Within MACE-MPA-0 (machine-learned potential), ordered Hf₀.₅Ti₀.₅S₂ [P4̄m2] (remark: without LO-TO splitting) is found to have a highest phonon wavenumber at q = 0 (without LO–TO splitting) of 329 1/cm.
Within PET-OMAD-S (machine-learned potential), ordered Ge₀.₂₅Si₀.₇₅ [R3m] (P = 3 GPa) (remark: without LO-TO splitting) is found to have a highest phonon wavenumber at q = 0 (without LO–TO splitting) of 507 1/cm. In the lab, Ge0.25Si0.75 (diamond-type random alloy, Fd-3m) shows a highest zone-centre phonon of 502 cm⁻¹ (film, 300 K, Raman scattering).
Within SevenNet-l3i5 (machine-learned potential), V₃RuCN₃ [P3m1] (remark: without LO-TO splitting) is found to have a highest phonon wavenumber at q = 0 (without LO–TO splitting) of 833 1/cm.
Within Stillinger-Weber (force field), ordered CdS₀.₅Se₀.₅ [R3m] (+1% (0001) biaxial strain) (remark: without LO-TO splitting) is found to have a highest phonon wavenumber at q = 0 (without LO–TO splitting) of 359 1/cm.
Within r2SCAN meta-GGA, rock salt silver(I) chloride (remark: without LO-TO splitting) is found to have a highest phonon wavenumber at q = 0 (without LO–TO splitting) of 121 1/cm. In the lab, it shows a highest zone-centre phonon of 119 cm⁻¹ (25 K, far-infrared reflection).
Within MACE-MPA-0+D3(BJ) (machine-learned potential), NaNO2 [Imm2] (+1.6% uniaxial strain along [001]) (remark: without LO-TO splitting) is found to have a highest phonon wavenumber at q = 0 (without LO–TO splitting) of 1321 1/cm. In the lab, unstrained NaNO2 (ferroelectric, Imm2) shows a highest zone-centre phonon of 1320 cm⁻¹ (298 K, A1 internal mode nu1, only TO modes listed).
CdZnO2 [P-4m2] (-1.5% uniaxial strain along [100]) was studied in PET-MAD-S 1.6 (machine-learned potential) (remark: without LO-TO splitting), where its highest phonon wavenumber at q = 0 (without LO–TO splitting) equals 511 1/cm.
the Sc-Hf-Ir compound ScHfIr₄ [F4̄3m] was studied in PET-OMat-S (machine-learned potential) (remark: without LO-TO splitting), where its highest phonon wavenumber at q = 0 (without LO–TO splitting) equals 255 1/cm.
TaVMoO₈ (tantalum vanadium molybdenum oxide) [Cm] was studied in PET-OMat-S (machine-learned potential) (remark: without LO-TO splitting), where its highest phonon wavenumber at q = 0 (without LO–TO splitting) equals 917 1/cm.
Within PBE+D3(BJ), CdI2-type magnesium dibromide [P3̄m1] (+1% (0001) biaxial strain) (remark: without LO-TO splitting) is found to have a highest phonon wavenumber at q = 0 (without LO–TO splitting) of 296 1/cm.
Within DFT (PBE), Al₃P₂As [Pmm2] (applied [001]–[100] shear of +1.2%) (remark: without LO-TO splitting) is found to have a highest phonon wavenumber at q = 0 (without LO–TO splitting) of 439 1/cm.
Within MACE-MPA-0 (machine-learned potential), ScBi₂AlO₆ (scandium bismuth aluminum oxide) [R3] (remark: doubtful: it relaxed to a cell whose proportions differ from the given one's by over 8%; without LO-TO splitting) is found to have a highest phonon wavenumber at q = 0 (without LO–TO splitting) of 627 1/cm.
Within DFT (PBE), ScAlN2 [Pmmn] (remark: without LO-TO splitting) is found to have a highest phonon wavenumber at q = 0 (without LO–TO splitting) of 671 1/cm.
Within SevenNet-0 (machine-learned potential), Mg3Cu5O8 [Pm] (remark: without LO-TO splitting) is found to have a highest phonon wavenumber at q = 0 (without LO–TO splitting) of 510 1/cm.
K2NiF4-type Ba₂ZrS₄ (-1% (001) biaxial strain) was studied in PET-OMAD-S (machine-learned potential) (remark: without LO-TO splitting), where its highest phonon wavenumber at q = 0 (without LO–TO splitting) equals 392 1/cm.
ordered GaTe₀.₂₅Se₀.₇₅ [P3m1] (-3% (0001) biaxial strain, out-of-plane dimension fixed) was studied in PET-MAD-S 1.6+D3(BJ) (machine-learned potential) (remark: without LO-TO splitting), where its highest phonon wavenumber at q = 0 (without LO–TO splitting) equals 317 1/cm.
ordered In₀.₅Al₀.₅As₀.₅P₀.₅ [Pmm2] (in the unit cell of InGaAsP) was studied in MACE-MPA-0 (machine-learned potential) (remark: without LO-TO splitting), where its highest phonon wavenumber at q = 0 (without LO–TO splitting) equals 371 1/cm.
Within DFT (PBEsol), ScGaO3 [C2/m] (remark: without LO-TO splitting) is found to have a highest phonon wavenumber at q = 0 (without LO–TO splitting) of 723 1/cm.
Within PBE+D3(BJ), alpha-SnO [P4/nmm] (+1.6% biaxial strain in the (001) plane) (remark: without LO-TO splitting) is found to have a highest phonon wavenumber at q = 0 (without LO–TO splitting) of 423 1/cm.
Within SevenNet-0 (machine-learned potential), CaAl₂Si₂ (calcium aluminum silicide) [P3̄m1] (+3% (0001) biaxial strain, out-of-plane dimension fixed) (remark: without LO-TO splitting) is found to have a highest phonon wavenumber at q = 0 (without LO–TO splitting) of 320 1/cm.
ZrTiO4 [I-4m2] (-0.5% uniaxial strain along [110]) was studied in SevenNet-l3i5 (machine-learned potential) (remark: without LO-TO splitting), where its highest phonon wavenumber at q = 0 (without LO–TO splitting) equals 641 1/cm. Measurements on unstrained ZrTiO4 (zirconium titanate, Zr/Ti disordered, Pbcn) find a highest zone-centre phonon of 790 cm⁻¹ (powder, Raman spectroscopy).
Within DFT (PBEsol), the Ru-Pt-Ni compound RuPt₂Ni [P4/mmm] (ε = -3.6% along [110], all other strain components zero) (remark: without LO-TO splitting) is found to have a highest phonon wavenumber at q = 0 (without LO–TO splitting) of 248 1/cm.
Cd₂SeSO₈ [Pm] was studied in SevenNet-0 (machine-learned potential) (remark: without LO-TO splitting), where its highest phonon wavenumber at q = 0 (without LO–TO splitting) equals 1082 1/cm.
the Ta-Pt-Pd compound Ta₆PtPd [P4/mmm] was studied in PET-OMat-S (machine-learned potential) (remark: without LO-TO splitting), where its highest phonon wavenumber at q = 0 (without LO–TO splitting) equals 178 1/cm.